## trigonal IrTe2, Sb-for-Te substitution (Sb(Te)), 1 out of 18
PBE+D3(BJ) results
density of states within about 0.4 eV of the Fermi energy: 0.553 states/eV per atom

## tetragonal MnFe2Ni9 in P4/mmm, No. 123, Au-for-Ni substitution (Au(Ni)) (site 2 of 4), doped with 11.1% gold
PBEsol results
density of states within about 0.4 eV of the Fermi energy: 0.754 states/eV per atom
spin polarization around the Fermi energy: -47.47 %
cell spin magnetic moment: 14.23 μ_B
maximum spin magnetic moment on a single atom: 3.529 μ_B

## BaMoAsPO8 in Cm
MS2 results
maximum spin magnetic moment on a single atom: 1.724 μ_B

## orthorhombic Mo3Al in Immm, No. 71
PW91 results
volume: 15.6 Å^3/atom

## TaWN2 in P3m1, (11-20) surface, 9.1 Å film
r²SCAN results
density of states within about 0.2 eV of the Fermi energy: 0.394 states/eV per atom

## trigonal Cd3SeTe2 in P31m, No. 157, As-for-Te substitution (As(Te)) (site 1 of 2), doped with 8.33% arsenic
LDA results
theoretical largest E_g near the Fermi energy: 0.285 eV
theoretical E_gap (HOMO-LUMO): 0.000 eV

## tetragonal Li2GaPTe in P4/mmm, No. 123, (110) surface, 5.0-Å-thick slab
PBE results
remark: doubtful: it includes the strain energy of another functional's geometry
surface energy: 0.30 J/m^2

## tetragonal CaCoNiP2 in I-4m2, No. 119, (100) surface, 5.7-Å-thick slab
PBEsol results
electron work function: 4.03 eV

## hexagonal InAu2Bi in P-6m2, No. 187
PBEsol results
cell parameter a: 4.404 Å
c-axis lattice parameter: 5.611 Å
crystallographic density D_x: 12.64 g/cm3
avg. NN distance r_NN: 2.823 Å
separation of the closest pair of atoms: 2.742 Å

## C1b MnPtSb, (110) surface, 4.3-Å-thick slab
PBEsol results
avg. NN distance r_NN: 2.539 Å
geometric slab thickness excluding atomic radii: 2.509 Å
separation of the closest pair of atoms: 2.486 Å

## rhombohedral ordered Mg0.75Cd0.25S in R3m, No. 160, Cu-for-Cd substitution (Cu(Cd)), -1.5% biaxial strain in the (111) plane, 1/4 doping
HSE06 results
theoretical largest E_g near the Fermi energy: 2.561 eV
maximum spin magnetic moment on a single atom: 0.535 μ_B

## rocksalt VO
r²SCAN results
volume: 9.0 Å^3/atom
experiment: volume = 8.57 Å³/atom (diffraction)

## YLuSi2O7 in C2
PBE results
electron effective mass m*: 0.49 mₑ

## Ni3S2, film with its surfaces parallel to the (10-11) planes, about 12 Å thick, with aluminum in place of the outermost nickel
PBE results
electron work function: 5.15 eV

## Ni2CuAl3 in Cmmm
MACE-MPA-0 (machine-learned potential) results
Voigt–Reuss–Hill shear modulus: 56.37 GPa
Hill Young's modulus E_H: 151.1 GPa

## NbWS3Se in P3m1, neutral S vacancy (site 3 of 3), 24-atom cell
GFN1-xTB (tight binding) results
density of states within about 0.4 eV of the Fermi energy: 0.464 states/eV per atom